{"compound": "Al2TeSe", "space_group": "R3m, No. 160", "method": "optB88-vdW", "computed energy band gap [eV]": 1.11}
{"compound": "KLiTa2O6", "space_group": "Cmmm, No. 65", "method": "GGA-PBE", "remark": "without LO-TO splitting", "highest phonon wavenumber at q = 0 (without LO–TO splitting) [1/cm]": 891}
{"compound": "ScTaO4", "space_group": "P-4m2, No. 115", "system": "at 4.5 gigapascals", "method": "HSE06 hybrid DFT", "computed energy band gap [eV]": 4.06}
{"compound": "RuCu2Al6", "space_group": "Cmmm", "method": "GGA-PBE", "N(E) within ~0.4 eV of EF [states/eV per atom]": 0.439}
{"compound": "Ga2NP", "space_group": "P-4m2, No. 115", "method": "r2SCAN meta-GGA", "arithmetic mean of the Voigt and Reuss shear moduli [GPa]": 73.57, "isotropic Young's modulus in the Voigt–Reuss–Hill (VRH) scheme [GPa]": 184.9, "elastic constant C11 [GPa]": 254.3, "elastic constant C12 [GPa]": 53.46, "elastic constant C13 [GPa]": 92.37}
{"compound": "LiInO2", "space_group": "R-3m", "system": "+0.75% uniaxial strain along [0001]", "method": "LAK", "average volume per atom [Å^3/atom]": 11.2}
{"compound": "Sc3InO6", "space_group": "R3, No. 146", "method": "GGA-PBEsol", "computed Eg^dir [eV]": 3.754}
{"compound": "Tl2Ga2S3Te", "system": "sheet", "method": "HSE06 hybrid DFT", "computed energy band gap [eV]": 1.02}
{"compound": "Hg4CdSeTe4", "space_group": "R3m, No. 160", "method": "r2SCAN+D3(BJ)", "average volume per atom [Å^3/atom]": 33.6}
{"compound": "kappa-Al2O3", "experiment": "Al2O3 (phase not stated): band gap = 9.1 eV (single crystal, from linear temperature dependence to 0 K, VUV reflectance)", "method": "GGA-PBE", "computed energy band gap [eV]": 4.83}
{"compound": "β-GaAlO3", "system": "(001) in-plane biaxial strain of -2%", "method": "GGA-PBEsol", "hole eff. mass (directional harmonic avg.) [m_e]": 2.801, "strain energy [meV/atom]": 9.500, "average in-plane stress (σxx + σyy)/2 (tensile > 0) [GPa]": -7.205}
{"compound": "rock-salt SrTe", "system": "uniaxial [111] strain of +2%", "method": "r2SCAN meta-GGA", "strain energy [meV/atom]": 1.705, "σ (uniaxial, tension positive) [GPa]": 0.870}
{"compound": "PbCa2F6", "space_group": "P-3m1, No. 164", "method": "PET-MAD-S 1.6 (machine-learned potential)", "lowest ω_opt(Γ) (< 0 if imaginary) [1/cm]": 69.53}
{"compound": "MoFeGa", "space_group": "I4mm, No. 107", "system": "uniaxial [001] strain of +1.2%", "method": "GGA-PBEsol", "remark": "doubtful", "cell length a [Å]": 2.822, "c-axis length [Å]": 9.785, "mass per unit volume [g/cm3]": 9.443, "mean nearest-neighbour (NN) spacing [Å]": 2.497, "shortest Ga–X distance (X in the first shell) [Å]": 2.478, "longest Ga–X distance (X = first-shell neighbor) [Å]": 3.031}
{"compound": "CrOsO6", "space_group": "P4/mbm", "system": "-1% biaxial strain in the (001) plane", "method": "PET-OMat-S (machine-learned potential)", "strain energy [meV/atom]": 1.143, "average in-plane stress (σxx + σyy)/2 (tensile > 0) [GPa]": -1.518}
{"compound": "FeSi-type OsSi", "space_group": "P213", "system": "+2% biaxial strain in the (111) plane, other dimensions held", "experiment": "unstrained OsSi (cubic, P213): band gap = 0.34 eV", "method": "GGA-PBE", "computed energy band gap [eV]": 0.46}
{"compound": "SbAlN2", "space_group": "Cm", "method": "DFT-LDA", "computed Eg^dir [eV]": 1.330}
{"compound": "ZnHgBr4", "system": "sheet, +3.6% biaxial strain in its plane", "method": "GGA-PBEsol", "mean nearest-neighbour (NN) spacing [Å]": 2.671, "thickness between the outermost atoms [Å]": 2.936, "shortest Zn–X distance (X in the first shell) [Å]": 2.617, "longest Zn–X distance (X = first-shell neighbor) [Å]": 2.678}
{"compound": "BiSbSe2Te", "space_group": "R3m, No. 160", "system": "(0001) in-plane biaxial strain of +1.5%", "method": "DFT-LDA", "average volume per atom [Å^3/atom]": 28.6}
{"compound": "L12 LaSn3", "space_group": "Pm-3m", "method": "GGA-PBE", "remark": "doubtful", "N(E) within ~0.2 eV of EF [states/eV per atom]": 0.619}
{"compound": "LuPtSn2", "space_group": "P4/mmm", "method": "PET-OMat-S (machine-learned potential)", "remark": "without LO-TO splitting", "highest phonon wavenumber at q = 0 (without LO–TO splitting) [1/cm]": 163}
{"compound": "SrYCoO4", "space_group": "Cmcm, No. 63", "system": "Amm2 configuration, 78% heteroatomic pairs", "method": "PW91", "remark": "doubtful: it includes the strain energy of another functional's geometry", "enthalpy of formation [eV atom⁻¹]": -2.50}
{"compound": "Ni2MnIn", "space_group": "Pm-3m, No. 221", "experiment": "Ni2MnIn (Fm-3m): ordered moment = 3.7 μB (for Mn, 15 K, XMCD)", "method": "GGA-PBEsol", "N(E) within ~0.4 eV of EF [states/eV per atom]": 0.725, "spin polarization near EF [%]": -16.03, "maximum atom-resolved spin moment [Bohr magnetons]": 3.395}
{"compound": "SmFe6S8", "space_group": "R-3, No. 148", "method": "GGA-PBE", "enthalpy of formation [eV atom⁻¹]": -0.90}